{"compound": "orthorhombic CoPtAgCu", "space_group": "Pmm2", "method": "DFT-PBEsol", "remark": "without LO-TO splitting", "top zone-centre optical mode [cm^-1]": 240}
{"compound": "tetragonal Au7Li", "space_group": "I4/mmm", "system": "constrained to the Au7Cu lattice", "method": "HISS", "remark": "doubtful", "density of states within about 0.2 eV of the Fermi energy [states/eV per atom]": 0.226}
{"compound": "UPdSb2", "space_group": "P4/nmm", "system": "+2% biaxial strain in the (001) plane", "method": "hybrid DFT (HSE06)", "remark": "doubtful: the cells may be in different spin or electronic states, so their differences needn't come from the stated change", "density of states within about 0.4 eV of the Fermi energy [states/eV per atom]": 0.461, "highest spin magnetic moment among all atomic sites [μ_B]": 2.408}
{"compound": "triclinic C22H10Cl4N2", "space_group": "P-1", "method": "HSE06+D3", "a-axis length [angstrom]": 7.419, "b-axis lattice constant [angstrom]": 8.727, "c-axis lattice parameter [angstrom]": 8.880, "density [g/cm³]": 1.532, "mean NN distance [angstrom]": 1.237, "minimum first-shell coordination distance d_min of C [angstrom]": 1.083}
{"compound": "tetragonal molybdenum monoboride", "space_group": "I41/amd", "system": "under an applied pressure of 4 GPa", "method": "SCAN+rVV10", "mean atomic volume [Å³ per atom]": 10.1, "experiment": "MoB (I41/amd) at ambient pressure: volume 10.23 Å³/atom (diffraction)"}
{"compound": "rhombohedral Pb3CdSe2Te2", "space_group": "R-3m", "system": "under biaxial strain of -0.75% in the (11-20) plane", "method": "DFT (r2SCAN)", "directionally averaged hole effective mass (harmonic mean) [m0]": 0.338, "strain energy per atom [meV/atom]": 0.757, "average in-plane stress (σxx + σyy)/2 (tensile > 0) [GPa]": -0.502}
{"compound": "tetragonal Al4BP5", "space_group": "I-4m2", "method": "PET-OMAD-S (machine-learned potential)", "E_form [eV per atom]": -0.40}
{"compound": "monoclinic CuNbO3", "space_group": "P21/c", "system": "under biaxial strain of -2% in the (001) plane", "method": "DFT (r2SCAN)", "theoretical energy gap [eV]": 0.74, "experiment": "unstrained CuNbO3 (C2/m): band gap 2.0 eV (approximate value)"}
{"compound": "rhombohedral W2NiAl3", "space_group": "R-3m", "method": "EAM (force field)", "remark": "doubtful: it relaxed to a cell whose proportions differ from the given one's by over 8%", "G_VRH [GPa]": 59.46, "VRH Young's modulus [GPa]": 160.4, "elastic stiffness constant C11 [GPa]": 252.8, "elastic stiffness constant C12 [GPa]": 137.0, "elastic stiffness constant C13 [GPa]": 134.2, "elastic stiffness constant C33 [GPa]": 272.4}
{"compound": "orthorhombic ZrTi5AlAs2", "space_group": "Amm2", "method": "DFT (r2SCAN)", "E_form [eV per atom]": -0.67}
{"compound": "Pd3InSn2", "space_group": "P-6m2", "system": "at 3 GPa", "method": "DFT (r2SCAN)", "dilatation ΔV/V [%]": -2.446}
{"compound": "B1 yttrium mononitride", "system": "under biaxial strain of -1.5% in the (111) plane", "method": "DFT (r2SCAN)", "mean atomic volume [Å³ per atom]": 14.3, "experiment": "unstrained YN (Fm-3m): volume 14.65 Å³/atom (diffraction)"}